Simulation summary

| crystal | symmetry | case | method | remark | result | measured |
|---|---|---|---|---|---|---|
| triclinic Mo5VCu6AgO24 | P1 | - | r2SCAN+U with independent particles and r2SCAN+U's gap | - | IPA optical dielectric constant 5.83; optical absorption coefficient α at 589 nm 6.16 per μm; theoretical maximum solar cell efficiency for a film 30 nm thick 3.4 % | - |
| tetragonal AlCd2AgTe4 | I-42m | - | r²SCAN | - | magnetic moment 0.0 μB/atom | - |
| monoclinic FeY2Si2 | C2/m | gap: HSE06 | an index that was given by hand | with an index that was given by hand | mask ΔBF between two pitches 15.3 nm; layer thickness d (OD = 3, λ = 193 nm) 59 nm; dense-line contrast of the mask 93.3 %; 193 nm refractive index (RI) of the film 0.85; film k at 193 nm 1.93 | - |
| Li3YIn4 | Im-3m | - | r2SCAN+rVV10 | - | intermediate principal plasma energy normalized to the largest 1; total solar absorptance of a smooth, flat surface 31 %; −ε_1/ε_2 at 300 nm 1.12 | - |
| monoclinic KCr(SO4)2 (chromium potassium sulfate) | C2/m | - | r2SCAN+U | - | shear modulus of elasticity 27 GPa; E 67 GPa | - |
| tetragonal CuAlBr4 (copper(I) tetrabromoaluminate) | P-42c | - | r²SCAN | - | theoretical density 3.87 g/cm³; signed distance to the hull of all other phases (positive above) -28 meV/atom; E_coh 3.12 eV/atom | - |
| rhombohedral Al3CuSc2 | R-3m | - | isotropic Eliashberg theory in r2SCAN | - | superconducting transition temperature from isotropic Eliashberg theory 0.0 K | - |
| monoclinic Zr5ScN4(11-1) | C2/m | - | r²SCAN | - | WF 2.9 eV | - |
| orthorhombic BaY2O4 (barium yttrium oxide) | Pnma | - | r²SCAN | - | theoretical density 5.77 g/cm³; signed distance to the hull of all other phases (positive above) -29 meV/atom; E_coh 6.68 eV/atom | - |
| orthorhombic Tl3Ca7N2 | Cmmm | - | r²SCAN | - | heat of formation -0.8 eV/atom | - |
| HfTiSb | I4/mmm | spin-orbit: if heavy | the Boltzmann equation for a metal (on r2SCAN's electron-phonon coupling, with PBEsol's spin-orbit correction) | - | phonon contribution to the electrical resistivity at room temperature at the r2SCAN level, with any spin-orbit coupling (SOC) correction included 27.95 μΩ cm; phonon-limited resistivity along the most conductive direction at room temperature 21.75 μΩ cm; electrical resistivity anisotropy ratio (max/min) 2.99; r2SCAN electron mean free path at room temperature, including any spin-orbit correction 6.5 nm; Drude momentum relaxation time of electrons at room temperature in r2SCAN, with any spin-orbit coupling correction included 14.4 fs; electrical resistivity of a square nanowire 8 nm wide at room temperature (r2SCAN, with any SOC correction) 39.4 μΩ cm | - |
| SrY2Se4 | Pnma | - | Boltzmann equation in r2SCAN | - | fractional contribution of intermode tunnelling to κ_ph at room temperature from the phonon Boltzmann equation in r2SCAN 14.00 %; highest-to-lowest directional ratio of lattice thermal conductivity κ_l at room temperature obtained by solving the BTE with r2SCAN force constants 2.62; smallest eigenvalue of the κ_L tensor at room temperature (r2SCAN-BTE) 1.11 W/m·K; r2SCAN Boltzmann-equation mean phonon linewidth relative to frequency at room temperature 1.60 %; r²SCAN-calculated mean κ_ph at room temperature 1.85 W/m·K | - |
| rhombohedral RuY3O6(31-42) | R-3 | - | r²SCAN | may be polar | surface energy σ 1.4 J m⁻² | - |
| orthorhombic Al2SiTe(110) | Pna21 | - | r2SCAN+rVV10 | may be polar | surface energy σ 0.8 J m⁻² | - |
| tetragonal InCa(312) | I4/mmm | - | r2SCAN+rVV10 | - | WF 3.2 eV | - |
| Ca2Sn | Pnma | temperature: 300 | HSE06 | - | HSE06 BTE lattice thermal conductivity κ_L in the best-conducting direction at room temperature 1.56 W/m·K; directionally averaged lattice thermal conductivity κ_L of the isotopically pure crystal at room temperature from the HSE06 phonon BTE 1.41 W/m·K; relative weight of the four-phonon channel in the scattering of phonons that carry heat, from HSE06-based Boltzmann transport at room temperature 6.2 %; mean free path above which phonons carry half of the heat at room temperature (Boltzmann transport, HSE06) 13.0 nm; κ_L along a at room temperature (HSE06, BTE) 1.24 W/m·K; HSE06 phonon thermal conductivity in the b direction at room temperature from Boltzmann transport theory 1.56 W/m·K | - |
| double perovskite strontium yttrium niobate | - | - | r2SCANh | - | calculated bandgap 4.7 eV | band gap 3.9 eV (powder, diffuse reflectance) |
| monoclinic Ga2Bi5O12 | C2/m | - | r2SCAN, from the optical spectrum | - | ω_p,intra 0.93 eV | - |
| monoclinic NiSr2(001) | C2/m | - | r²SCAN | - | WF 2.5 eV | - |
| rhombohedral BeZn3S4 | R3m | - | HSE06 | - | κ_L along a at room temperature (HSE06, BTE) 17.42 W/m·K; HSE06 phonon thermal conductivity in the b direction at room temperature from Boltzmann transport theory 17.42 W/m·K; HSE06 lattice thermal conductivity κ_lat in the c direction at room temperature from the phonon Boltzmann equation 15.87 W/m·K; mean free path above which phonons carry half of the heat at room temperature (Boltzmann transport, HSE06) 129.8 nm; directionally averaged lattice thermal conductivity κ_L of the isotopically pure crystal at room temperature from the HSE06 phonon BTE 18.08 W/m·K; relative weight of the four-phonon channel in the scattering of phonons that carry heat, from HSE06-based Boltzmann transport at room temperature 10.1 % | - |
| monoclinic RhPbTe(001) | P21/c | - | r²SCAN | - | surface energy σ 0.7 J m⁻² | - |
| triclinic HgNa3F7 | P1 | - | r²SCAN | - | bulk modulus B_0 14 GPa | - |
| trigonal Ag2SrSe2(0001) | P-3m1 | - | r2SCAN+rVV10 | - | surface energy σ 0.5 J m⁻² | - |
| rhombohedral MgZrO3 (magnesium zirconate) | R3c | - | r2SCAN+rVV10 | - | shear modulus of elasticity 89 GPa; E 227 GPa | - |